formula; space group; case; functional; thermodynamic driving force for aqueous decomposition at pH 7 and a potential of 1.23 V [eV/atom]; fraction of non-O, non-H atoms dissolved or released as gas at pH 7 and 1.23 V [%]; volume ratio of oxygen-containing solid products to the parent phase at pH 7 and 1.23 V
Mg2SrBa5Si4O16; C2; pH: 7; a Pourbaix diagram (r2SCAN, with tabulated energies of ions and oxides); 0.28; 100; 0.0